Computed values

Compound & Symmetry & System & Theory & Remark & Result & experimental value \\
\hline
InZn5Zr6 & Immm & (001) slab, 13.1 Å slab & HSE & - & density of states within about 0.2 eV of the Fermi level 0.619 states/eV per atom & - \\
Cs2Li3Br5 & C2/m & (010) surface, 4.3 Å film & HISS+SOC & - & electron affinity 1.61 eV & - \\
TiVWMn & F-43m & - & HSE & - & computed band gap 0.00 eV & - \\
Ga2In6As5Sb3 & Cm & neutral antimony-on-arsenic antisite defect (site 5 of 5), 32-atom cell, chemical potentials of the pure elements & r2SCAN+D4 & doubtful: it includes the strain energy of another functional's geometry & defect formation energy 0.44 eV & - \\
AlIr4 & I4/m & (001) slab, 9.6 Å slab & r2SCAN+SOC & - & work function 5.28 eV & - \\
Sn4In2CuAu & P3m1 & - & HSE & - & density of states within about 0.4 eV of the Fermi level 0.407 states/eV per atom & - \\
Pb2UTeO8 & P2_1/c & - & HISS & - & computed band gap 4.52 eV & - \\
WRh3Al2 & P4/mmm & - & r²SCAN & - & bulk modulus 248 GPa & - \\
W2B3 & Imm2 & (100) slab, 12.1 Å slab & HISS & - & computed band gap 0.00 eV & - \\
wollastonite-type CaGeO3 & - & selenium-on-oxygen substitution (site 8 of 9), 1/18 substitution & LDA & doubtful: it includes the strain energy of another functional's geometry & substitution energy 4.01 eV & - \\
Cd3HgSe2Te2 & Cm & S substituting for Te (next to 2 Cd and 2 Hg), 1 in 8 & HSE & - & computed widest gap near the Fermi level 0.869 eV; computed gap between filled and empty levels 0.869 eV & - \\
W4RuIr3 & Fmm2 & - & PET-OMAD-S (machine-learned potential) & - & shear modulus (Hill average) 158.1 GPa; Young's modulus (Hill average) 408.1 GPa; highest zone-centre vibration of the computed cell 239.2 cm⁻¹; energy of mixing from WIr and WRu in the Pmma structure -9.595 meV/atom; Poisson's ratio (Hill average) 0.290; longitudinal speed of sound in a polycrystal 5.174 km/s & - \\
VMoWSe6 & Cm & - & PBEsol+DMFT & - & largest lasting moment of a d shell in the paramagnet 0.488 μB; largest instantaneous moment of a d shell 1.853 μB; mass enhancement of the quasiparticles 1.337 & - \\
tetragonal perovskite SrCsCl3 & - & bromine-on-chlorine substitution (2-fold site), 1/18 substitution & r2SCAN+rVV10 & - & substitution energy 0.36 eV & - \\
PtBa4O6 & R-3c & rhodium-on-platinum substitution, 1/4 substitution & HSE & - & computed widest gap near the Fermi level 1.816 eV; computed gap between filled and empty levels 1.484 eV; net spin moment of the cell 1 μB; largest spin moment on one atom 0.709 μB & - \\
AlW5Ta6 & C2/m & rhenium-on-tungsten substitution (site 3 of 3), 1/10 substitution & HSE & - & substitution energy -1.09 eV & - \\
Ga2SiS & I-42d & (110) slab, 9.8 Å slab & BEEF-vdW & doubtful: it includes the strain energy of another functional's geometry & surface energy 0.67 J/m2 & - \\
In2AsSb & C2/m & (100) surface, 13.5 Å film & HSE & - & work function 4.09 eV & - \\
Bi2ZnLa6 & P-62m & aluminum-on-zinc substitution, 16.7% Al-doped & r²SCAN & doubtful: the cells may differ in a second way, such as a distortion that only some of them made, so their differences needn't come from the stated change & density of states within about 0.4 eV of the Fermi level 1.088 states/eV per atom & - \\
Hg2Cd3SeTe4 & Imm2 & (100) slab, 9.1 Å slab & r2SCAN+D3(BJ) & - & ionization energy 5.37 eV & - \\
YFe2GeP & I4mm & (100) surface, 3.9 Å film & GGA-PBEsol & - & computed band gap 0.00 eV & - \\
Mo4CrTaC4 & P2/m & - & r²SCAN & - & Poisson's ratio (Hill average) 0.377; longitudinal speed of sound in a polycrystal 6.275 km/s; transverse speed of sound in a polycrystal 2.789 km/s; elastic Debye temperature 414.7 K & - \\
Li2UBr6 & C2/m & - & HISS & doubtful: the cells may be in different spin or electronic states, so their differences needn't come from the stated change & computed band gap 4.25 eV & - \\
CaTa4O11 & P6322 & Zr substituting for Ta (site 2 of 2), 1 in 8 & HSE & - & computed widest gap near the Fermi level 2.965 eV; computed gap between filled and empty levels 1.968 eV; net spin moment of the cell 1 μB; largest spin moment on one atom 0.442 μB & undoped CaTa4O11 (P6322): band gap = 4.4 eV (powder) \\
CoTeBr & C2/m & sheet, 1 layer & r2SCAN+rVV10 & - & mean distance to the nearest neighbour 2.495 Å; height between the outermost atoms 2.787 Å; lattice constant a 3.582 Å; lattice constant b 6.412 Å & - \\
SnCu8Ge & P422 & - & GGA-PBEsol & - & energy of formation 0.14 eV/atom & - \\
Si5C & P-4m2 & neutral silicon-site vacancy (site 2 of 6), supercell of 48 atoms & r²SCAN & doubtful & density of states within about 0.4 eV of the Fermi level 0.115 states/eV per atom & - \\
InZr4Sc & C2/m & hafnium-on-scandium substitution, 1/6 substitution & BEEF-vdW & doubtful: it includes the strain energy of another functional's geometry & substitution energy 0.31 eV & - \\
Zr5TiN6 & C2/m & neutral Ti-on-Zr antisite (site 3 of 3), 36-atom cell, from the pure elements & PET-MAD-S 1.6 (machine-learned potential) & - & defect formation energy 0.27 eV & - \\
BiAs3Se6 & P2_1/m & (010) slab, 7.7 Å slab & HISS & - & computed smallest direct gap 1.405 eV & - \\
InGa2AsSb2 & Cm & - & HSE & - & computed smallest direct gap 0.346 eV & - \\
InMnTi2 & P4/mmm & (110) slab, 8.5 Å slab & WC & - & work function 4.15 eV & - \\